Computed values

formula; space group; system; method; mean atomic volume [Å³ per atom]; measured
Heusler TiNi2Ga; Fm-3m; -; DFT (r2SCAN); 12.4; volume 12.71 Å³/atom (diffraction)
zinc-blende BP; F-43m; -0.5% uniaxial strain along [110]; GFN1-xTB (tight binding); 11.9; unstrained BP (F-43m): volume 11.77 Å³/atom (diffraction)
Heusler AlPd2Zr; Fm-3m; -; PET-OMAD-S (machine-learned potential); 16.3; -
fluorite-type PtAl2; Fm-3m; -; DFT (PBEsol); 17.1; volume 17.20 Å³/atom (diffraction)
ZnSiN2; R3m; -1.5% (0001) biaxial strain; SevenNet-l3i5+D3(BJ) (machine-learned potential); 10.2; -
Ta; Im-3m; -; DFT (r2SCAN); 18.1; volume 18.01 Å³/atom (diffraction)
ZnO; -; +1.2% (0001) biaxial strain; rigid-ion Morse (force field); 11.7; unstrained ZnO (P63mc): volume 11.90 Å³/atom (293 K, diffraction)
AlNb2C MAX phase; -; -; PET-OMAD-S (machine-learned potential); 14.3; -
antifluorite SnMg2; -; +2% (001) biaxial strain; DFT (PBEsol); 26.2; unstrained SnMg2 (Fm-3m): volume 25.80 Å³/atom (diffraction)
TaGa3; I4/mmm; -; optB88-vdW; 16.3; volume 16.05 Å³/atom (diffraction)
CsCdBr3; P63/mmc; -; SevenNet-0 (machine-learned potential); 37.2; CsCdBr3 (P63mc): volume 34.87 Å³/atom (293 K, diffraction)
GaYN2; P-4m2; +0.75% (110) biaxial strain; PW91; 15.2; -
InP; -; P = 4 GPa; PBEsol+D3(BJ); 23.8; InP (F-43m) at ambient pressure: volume 25.41 Å³/atom (diffraction)
NbZrN2; P-6m2; -; DFT (PBE); 11.5; -
Al2Sn; Fm-3m; -; DFT (r2SCAN); 24.5; -
Na4Cl3F; Pm-3m; -; DFT (PBEsol); 20.1; -